Computed values

hexagonal Ni6ZnSn (P-6m2) | DFT-r2SCAN | average volume per atom: 11.9 Å^3/atom
apatite-type SVAP, (10-11) facet | DFT-r2SCAN | surface energy σ: 0.76 J m-2
Sc2Cu5Ga3 (R-3m), spin-orbit: if heavy | isotropic Eliashberg theory in r²SCAN | r2SCAN superconducting transition temperature from isotropic Eliashberg theory including any spin-orbit correction: 0.4 K
TiTaCu (P4/nmm) | DFT-r2SCAN | heat of formation: -0.06 eV per atom
wurtzite zinc sulphide | r²SCAN+rVV10 | compression modulus: 81 GPa; vs observed: bulk modulus = 76 GPa (single crystal)
orthorhombic BaY2NiO5 (Immm) | DFT-HSE06 | phonon mean free path at 50% cumulative lattice thermal conductivity at room temperature (BTE, HSE06): 6.3 nm | relative contribution of four-phonon processes to the scattering of heat-carrying modes at room temperature, from the Boltzmann transport equation with HSE06: 14.7 %
tetragonal Ta5Ge3 (I4/mcm) | DFT-r2SCAN | shear modulus G: 119 GPa | modulus of elasticity in tension: 301 GPa
diindium pentatelluride(I) (Cc) | MPB, on r²SCAN+rVV10 with the gap of HSE06 (remark: the shortest wavelength that was tried) | lower wavelength bound of a waveguide's anomalous-dispersion regime: 1037 nm
hexagonal BaCaCd4 (P6/mmm) | isotropic Eliashberg theory in r²SCAN | r2SCAN-based critical temperature within the isotropic Migdal–Eliashberg formalism: 1.4 K
tetragonal Er2Ti2O5S2 (I4/mmm) | DFT-r2SCAN | shear modulus G: 69 GPa | modulus of elasticity in tension: 180 GPa
tetragonal Zr2Ag (I4/mmm), spin-orbit: if heavy | isotropic Eliashberg theory in r²SCAN | r2SCAN superconducting transition temperature from isotropic Eliashberg theory including any spin-orbit correction: 0.0 K
ilmenite-type magnesium metagermanate (R-3) | DFT-HSE06 | average volume per atom: 9.7 Å^3/atom; vs observed: volume = 9.67 Å³/atom (diffraction)